ordered Zr0.5Ti0.5Pd (P4/mmm), -1.5% isotropic strain within the (001) plane
functional: r2SCAN
lattice constant a: 3.055 Å
lattice constant c: 7.197 Å
density: 8.701 g/cm³
mean distance to the nearest neighbour: 2.736 Å
shortest distance from Zr to its first shell of neighbours: 2.983 Å
longest distance from Zr to its first shell of neighbours: 3.055 Å

CuIr (Pm-3m)
functional: r2SCAN
formation energy: 0.28 eV per atom

ordered GeS0.25Te0.75 (R3m)
functional: WC
remark: doubtful: the gap is so narrow that the bands may be inverted
mean electron effective mass: 0.26 electron masses

VZn2Se4 (I-4), ε_biax = +2.4% in the (001) plane, all other strains zero
functional: r2SCAN
net magnetic moment: 0.14 μB per atom

Pb2CaTe3 (Immm), -1% uniaxial deformation along [010]
functional: HSE06
theoretical band gap: 1.68 eV

ordered AlP0.375Sb0.625 (P3m1)
functional: PET-OMAD-S (machine-learned potential)
shear modulus (Hill average): 28.92 GPa
Young's modulus (Hill average): 74.78 GPa
elastic constant C11: 98.01 GPa
elastic constant C12: 43.18 GPa
elastic constant C13: 35.11 GPa
elastic constant C33: 119.7 GPa

Al2Ga2Sc (I4/mmm)
functional: HSE06
remark: doubtful: it includes the strain energy of another functional's geometry
formation energy: -0.26 eV per atom

Ti3VC2P2 (P-3m1), +3.6% uniaxial strain along [0001]
functional: MACE-MPA-0 (machine-learned potential)
energy relative to the unstrained cell: 11.05 meV/atom
uniaxial stress, positive in tension: 8.175 GPa

Ta2O5 (I4/mmm)
functional: r2SCAN+rVV10
theoretical band gap: 1.70 eV
measured: Ta2O5 (phase not stated): band gap = 4.0 eV (approximate)

BiLaZn2O6 (R-3), applied [11-20]–[1-100] shear of +1.8%
functional: HSE06
remark: doubtful
hole mass (harmonic mean over directions): 1.545 m_e

TiBaSe3 (P3m1)
functional: GW (G0W0@PBE)
theoretical smallest direct gap: 1.409 eV
measured: TiBaSe3 (P31c): band gap = 0.2 eV (lowest absorption edge in polarised infrared transmission)

Nb3Al2Mo3 (Immm)
functional: HSE06
theoretical band gap: 0.00 eV

PtCoMnMg (F-43m)
functional: HSE06
net magnetic moment: 1.42 μB per atom

CdSrRb2As2 (P-4m2)
functional: WC
remark: doubtful: it includes the strain energy of another functional's geometry
formation energy: -0.61 eV per atom

N3Cl (Cmc21)
functional: vdW-DF
mean electron effective mass: 1.91 electron masses

YRu3Si2 (P6/mmm)
functional: r2SCAN
remark: doubtful
density of states within about 0.2 eV of the Fermi level: 0.859 states/eV per atom

Ni2PtIr3 (P3m1)
functional: PBEsol+DMFT
largest lasting moment of a d shell in the paramagnet: 0.414 μB
largest instantaneous moment of a d shell: 1.064 μB
mass enhancement of the quasiparticles: 1.480

PbBi2O5 (Cmc21)
functional: TASK
mean electron effective mass: 0.66 electron masses

HfTi2Ga4 (Immm)
functional: PBEsol
bulk modulus: 126 GPa

RhMn4Ta5 (P4/mmm)
functional: PBEsol
shear modulus (Hill average): 92.87 GPa
Young's modulus (Hill average): 248.6 GPa
elastic constant C11: 444.0 GPa
elastic constant C12: 133.8 GPa
elastic constant C13: 196.4 GPa
elastic constant C33: 366.2 GPa

C18H8N4O2 (C2/m)
functional: DD-r2SCANH
theoretical smallest direct gap: 3.972 eV

ε-Bi2O3
functional: r2SCAN
volume: 18.1 Å³ per atom
measured: volume = 17.62 Å³/atom (293 K, diffraction)

Sn2Hf3Se7Te3 (P3m1)
functional: SCAN+rVV10
formation energy: -0.85 eV per atom

Al3AgNi8 (P-6m2)
functional: HLE17
remark: doubtful: the average over energy may be far from the value at the Fermi level itself, and can even change the other way
density of states within about 0.4 eV of the Fermi level: 0.614 states/eV per atom